compound; space group; case; lab value; functional; result
Ga6N3P2As; Pm, no. 6; Zn incorporated on the Ga sublattice (site 4 of 6), sublattice concentration 1/12; -; r²SCAN; "lattice constant a 6.258 Å; lattice constant b 3.451 Å; lattice constant c 8.618 Å; mean distance from the doped site to its nearest neighbour 1.977 Å; change in volume per atom -0.872 %"
Sb2S3; P-1; Si substituting for Sb (site 3 of 4), 1 in 16; -; r²SCAN+D3(BJ); "lattice constant a 6.149 Å; lattice constant b 8.941 Å; lattice constant c 10.52 Å; mean distance from the doped site to its 3 nearest neighbours 2.139 Å; change in volume per atom -1.019 %"
Pb5SnSSe5; P1, no. 1; -; -; r²SCAN; "lattice constant a 4.329 Å; lattice constant b 8.704 Å; lattice constant c 9.725 Å"
MnPd9Ag2; P4/mmm, no. 123; Cu incorporated on the Pd sublattice (site 1 of 4), sublattice concentration 1/18; -; r²SCAN; "lattice constant a 3.933 Å; lattice constant c 11.72 Å; mean distance from the doped site to its 12 nearest neighbours 2.714 Å; change in volume per atom -0.793 %"
Fe2CoPt; P-6m2, no. 187; Al incorporated on the Pt sublattice, dopant: Al, 25%; -; GGA-PBEsol; "lattice constant a 2.597 Å; lattice constant c 8.280 Å; mean distance from the doped site to its 12 nearest neighbours 2.626 Å; change in volume per atom -1.996 %"
Cu3SbSe4; I-42m; -; a = 5.661, c = 11.28 Å (diffraction), density 6 g/cm³ (298 K, pycnometric); GGA-PBEsol; "lattice constant a 5.632 Å; lattice constant c 11.20 Å; density 5.875 g/cm³; mean distance to the nearest neighbour 2.407 Å; mean distance from Se to its 4 nearest neighbours 2.439 Å"
Ti4AlSiC2; P-6m2, no. 187; -; -; r²SCAN; "lattice constant a 3.051 Å; lattice constant c 13.25 Å; density 4.205 g/cm³; mean distance to the nearest neighbour 2.275 Å; shortest distance between two atoms 2.099 Å"
TiCoPtAl; R3m; Pd substituting for Pt, 1 in 8; -; GGA-PBEsol; "lattice constant a 4.255 Å; lattice constant c 10.41 Å; mean distance from the doped site to its 8 nearest neighbours 2.596 Å; change in volume per atom -0.112 %"
chalcopyrite CuInSe2; I-42d; Zn substituting for Cu, 1 in 10; -; r²SCAN; "lattice constant a 5.826 Å; lattice constant c 11.72 Å; mean distance from the doped site to its 4 nearest neighbours 2.474 Å; change in volume per atom 1.213 %"
Na3TeH; P63/mmc, no. 194; I incorporated on the Te sublattice, sublattice concentration 1/6; -; r²SCAN; "lattice constant a 6.705 Å; lattice constant c 5.615 Å; mean distance from the doped site to its 12 nearest neighbours 3.484 Å; change in volume per atom 3.666 %"
MgCu2SnTe4; I-42m, no. 121; Nb incorporated on the Sn sublattice, sublattice concentration 1/4; -; r²SCAN; "lattice constant a 6.229 Å; lattice constant c 12.30 Å; mean distance from the doped site to its 4 nearest neighbours 2.694 Å; change in volume per atom -0.531 %"
Sc6Sn2Ge; P31m; -; -; r²SCAN; "lattice constant a 7.734 Å; lattice constant c 3.930 Å"